1. InZn3La in I4mm: PBEsol cell volume per atom 20.6 Å³ per atom
2. CsCl-type CuPd: PET-OMAD-S (machine-learned potential) cell volume per atom 13.0 Å³ per atom; vs experimental value: volume 13.34 Å³/atom (diffraction)
3. Sn2Ge3Si3 in Cm: LDA cell volume per atom 23.4 Å³ per atom
4. AlCdPSe in R3m: r2SCAN cell volume per atom 24.0 Å³ per atom
5. L12 Ni3Mn, -2% uniaxial strain along [001]: PET-OMat-S (machine-learned potential) cell volume per atom 11.2 Å³ per atom; vs experimental value: unstrained Ni3Mn (Pm-3m): volume 11.60 Å³/atom (diffraction)
6. Pb2PtCaO6 in Cmmm: MS-B86bl cell volume per atom 14.7 Å³ per atom
7. NiAgHf2 in Amm2: PBEsol cell volume per atom 17.5 Å³ per atom
8. Y4Ge2BrCl3 in Cm: r²SCAN+D3(BJ) cell volume per atom 27.0 Å³ per atom
9. InPdNb2Hf2 in Pm: PET-OMat-S (machine-learned potential) cell volume per atom 19.4 Å³ per atom
10. Sr2Sb2O2S3 in C2/m: BEEF-vdW cell volume per atom 22.8 Å³ per atom
11. TaCu3Se2Te2 in Cmm2: r2SCAN cell volume per atom 24.6 Å³ per atom
12. HfNH in F-43m: HSE06 cell volume per atom 10.0 Å³ per atom
13. calcite-type ScBO3 in R-3c: PBEsol cell volume per atom 10.0 Å³ per atom; vs experimental value: volume 9.93 Å³/atom (diffraction)
14. cubic aluminium arsenide: GFN1-xTB (tight binding) cell volume per atom 21.7 Å³ per atom; vs experimental value: volume 22.67 Å³/atom (diffraction)
15. Ga3InP3Sb in R3m: GFN1-xTB (tight binding) cell volume per atom 24.4 Å³ per atom
16. CdO in F-43m: PET-MAD-S 1.6 (machine-learned potential) cell volume per atom 16.2 Å³ per atom; vs experimental value: CdO (Fm-3m): volume 12.94 Å³/atom (diffraction)